DFT results

[PET-OMat-S (machine-learned potential)] BeFeNiSi (F-43m): bulk elastic modulus = 223 GPa
[PBE] B4NP3 (P-43m) (remark: doubtful): ε(0) = 9.6
[PBE] CrTaO4 (I41md): largest atomic spin magnetic moment = 2.941 μ_B
[LDA] TaW, (100) surface slab, thickness ≈ 8 Å, Ti substituted for the outermost Ta: density of states N(E) averaged over approximately EF ± 0.2 eV = 1.175 states/eV per atom
[LDA] ZrMoCN (P3m1), (11-20) surface, 9.0 Å film: electron work function = 4.00 eV
[PET-OMAD-S (machine-learned potential)] SnTaTe4 (P2/m), 2D sheet, 1L nanosheet (remark: doubtful: it includes the strain energy of another functional's geometry): heat of formation = -0.17 eV/atom
[HSE06@PBE] tin disulfide (Fd-3m), (001) surface plane, film thickness 10.4 Å: electron affinity (EA) = 4.82 eV; vs observed: SnS2 (2H polytype, hexagonal layered, P-3m1): electron affinity = 4.16 eV (single crystal, (001) face, 300 K, IPES and XPS secondary electron cut-off)
[LDA] AsBGa2Sb2 (Imm2): cell volume per atom = 22.2 A^3/atom
[PBE] fcc ruthenium, substitutional Al dopant, 1 out of 27: substitution energy = -0.95 eV
[PBEsol] Ta (Im-3m), (110) surface, 7.0 Å film: surface formation energy = 2.63 J/m2; vs observed: Ta (bcc, Im-3m): mean surface energy = 2.9 J/m² (best value, extrapolated to 0 K)
[PBE+D3(BJ)] NbSe4W (Pmmn): length of lattice vector a = 3.348 angstrom, cell length b = 12.60 angstrom, c = 5.795 angstrom
[PET-OMat-S (machine-learned potential)] manganese phosphorus trisulfide (C2/m), substitutional Ge on the Mn site, 1 out of 6 (remark: doubtful: it includes the strain energy of another functional's geometry): substitution energy = 0.81 eV
[PBE] PtPdSi2 (Pmn21), (100) surface, 7.1 Å film: electron work function = 4.73 eV
[r2SCAN] MgSiO3 (R3c), neutral Si vacancy, 40-atom cell: total magnetic moment per cell = 3.999 μ_B, largest atomic spin magnetic moment = 0.480 μ_B
[PBE+D3(BJ)] epsilon-InSe (P-6m2), sheet, 1 layer: cleavage energy Ecl = 0.31 J/m2
[PBEsol] HfN3TiZr (Imm2), (010) surface plane, film thickness 8.9 Å: mean NN distance = 2.127 angstrom, height difference between the highest and lowest nuclei in the film = 6.776 angstrom, shortest interatomic distance = 2.039 angstrom